With r²SCAN, we obtain for ordered Ge0.5Si0.5PH (Cm) an energy of formation of 0.0 eV/atom.
With r2SCAN+U, we obtain for copper aluminum dioxide (P63/mmc) a volume of 10 Å³/atom. In the lab, CuAlO2 (R-3m) shows a volume of 10.04 Å³/atom (diffraction).